Formula, Space group, System, Theory, Remark, Total (electronic + ionic) dielectric constant, lab value
MgIn₂SeS₃, "P1, No. 1", +2.4% uniaxial strain along [100], DFT-PBEsol, -, 9.0, -
BaZnO₂, "Cmcm, No. 63", -, DFT-PBEsol, -, 19.5, -
Ba₃Sc₂Cu₂O₅Te₂, "I4/mmm, No. 139", -, DFT-PBEsol, doubtful, 24.9, -
ZnIn2SeS3, Cm, -, DFT (r2SCAN), -, 9.5, -
BaSrOsH₆, "F4̄3m, No. 216", -, DFT-PBEsol, -, 11.3, -
MgB₂GeO₆, "R3̄, No. 148", -, DFT (r2SCAN), -, 8.2, -
Sc2CuAgSe4, Cm, at 3 GPa, DFT-PBEsol, doubtful, 20.6, -
Li2ClBr, I-42d, -, DFT-PBEsol, -, 4.7, -
K₃Lu₃Se₂S₄, "C2/m, No. 12", -, DFT-PBEsol, -, 12.6, -
Li₂AcBS₄, "I4̄2m, No. 121", -, DFT-PBEsol, -, 11.3, -
InSbF6, C2/m, +1.5% shear strain between [100] and [010], DFT-PBEsol, -, 9.2, -
CaC2N2Se2, C2/c, -, DFT (r2SCAN), -, 8.0, -
MgIn2SiO6, R-3, -, DFT (LDA), -, 22.6, -
Rb₂SeCl₄I₂, "I4/mmm, No. 139", -, DFT (r2SCAN), -, 11.3, -
CsP₃, "I4/mcm, No. 140", -, DFT (r2SCAN), -, 6.5, -
Mg5S2Te3, I-4m2, +3.6% shear strain between [110] and [001], DFT (r2SCAN), -, 7.3, -
CsK₂BiF₆, "R3, No. 146", -, DFT-PBEsol, -, 6.8, -
RbKInF₅, "Pmmm, No. 47", -, r2SCAN+D3(BJ)-ATM, -, 11.5, -
AuGaSe₂, "P4₂/m, No. 84", -, DFT (r2SCAN), -, 6.1, -
Zr₃GeO₈, "Pmmm, No. 47", -, DFT-PBEsol, -, 35.4, -
Sr₃Ca₃SnS₈, "R3̄m, No. 166", -1.5% uniaxial strain along [11-20], DFT (r2SCAN), -, 10.1, -
RbMgN₃O₆, "R3, No. 146", -, DFT (r2SCAN), -, 6.7, -
PdPbF₆, "R3̄, No. 148", +2% biaxial strain in the (0001) plane, DFT-PBEsol, -, 9.5, -
Tl2ZrF6, P-3m1, -, DFT (r2SCAN), -, 27.7, -
ordered Sc₂Se₀.₅S₂.₅, "Pm, No. 6", -, DFT (r2SCAN), -, 16.1, -
ordered NaScS₁.₅Te₀.₅, "C2, No. 5", -, DFT (r2SCAN), doubtful: it relaxed to a cell whose proportions differ from the given one's by over 8%, 8.2, -
Sr₂AsBr, "C2/m, No. 12", -, DFT-PBEsol, -, 13.1, -
h-ScN, P63/mmc, -, DFT-PBEsol, doubtful, 33.0, "ScN (Fm-3m): static permittivity 29.5 (film, spectroscopic ellipsometry)"
Sc₄In₂GaN₇, "R3m, No. 160", -, DFT-PBEsol, -, 47.6, -
Rb₂PdF₂Br₂, "Pmm2, No. 25", on the lattice of Rb2PdF2Cl2, DFT (r2SCAN), -, 5.0, -
6H-SiC, "P6₃mc, No. 186", +0.5% biaxial strain in the (10-10) plane, DFT-PBEsol, -, 10.6, "unstrained SiC (6H, P63mc): static permittivity 9.7"
Cs₂PoBr₂Cl₄, "I4/mmm, No. 139", -, DFT (r2SCAN), -, 6.9, -